- LuCoAl (space group Pnma): r²SCAN calculated bandgap energy 0.0 eV
- monoclinic potassium tetrafluoroargentate(II): HSE06 calculated bandgap energy 3.0 eV
- sulvanite (Cu3VS4): HSE06 calculated bandgap energy 2.0 eV; vs experimental value: optical gap 1.3 eV (at an unstated temperature, by infrared absorption)
- K2Be2O3 (space group P21/c): HSE06 calculated bandgap energy 5.1 eV
- NaAgZr2F11 (space group P-1): PBE calculated bandgap energy 0.7 eV
- Na3LuSb2 (space group P42/nmc): HSE06 calculated bandgap energy 1.8 eV
- GaH2Br5 (space group P1): DD-r2SCANH with spin-orbit coupling calculated bandgap energy 6.1 eV
- Ir2P2SeS (space group P21): HSE06 calculated bandgap energy 2.4 eV
- Tl2CdSnTe4 (space group I-42m): HSE06 calculated bandgap energy 0.8 eV
- Mg4Mn2As2Te3 (space group R-3m): HSE06 calculated bandgap energy 1.6 eV
- NaHSe (space group Ama2): r²SCAN calculated bandgap energy 2.9 eV
- BaAg2SnS4 (space group I222): DD-r2SCANH with spin-orbit coupling calculated bandgap energy 1.9 eV; vs experimental value: band gap 1.77 eV (orthorhombic, single crystal)
- Cs2Ti2O5 (cesium dititanate) (space group R-3m): r²SCAN calculated bandgap energy 3.6 eV
- MnCo2Ru (space group F-43m): r²SCAN calculated bandgap energy 0.0 eV
- Lu3Ga3Al2O12 (space group Ia-3d): HSE06 calculated bandgap energy 5.7 eV
- Rb2YTiCl6 (space group P-3m1): r2SCAN+U calculated bandgap energy 1.0 eV
- Ni2VSe4 (space group Cm): r²SCAN calculated bandgap energy 0.0 eV
- Na3VO4 (sodium orthovanadate) (space group Pmn2_1), start: r²SCAN: GW (G0W0@r2SCAN) calculated bandgap energy 7.0 eV
- CsCdBSe3 (space group Aem2): HSE06 calculated bandgap energy 2.6 eV
- defect chalcopyrite zinc gallium selenide (space group I-4): r2SCANh calculated bandgap energy 2.6 eV; vs experimental value: band gap 2.2 eV (defect chalcopyrite, 298 K, approximate)
- ScNbO4 (scandium niobate) (space group I-4m2): HSE06 calculated bandgap energy 3.5 eV; vs experimental value: ScNbO4 (monoclinic wolframite-type, P2/c): band gap 4.8 eV (powder, UV-vis diffuse reflectance)
- CuFe3Sb2O8 (space group R-3m): r²SCAN calculated bandgap energy 0.9 eV
- NaBF4 (sodium tetrafluoroborate) (space group I-42m): an optimally tuned hybrid calculated bandgap energy 14.5 eV
- IrP2 (space group P21/c): r2SCAN+rVV10 calculated bandgap energy 0.8 eV; vs experimental value: optical gap 1.1 eV (300 K, direct)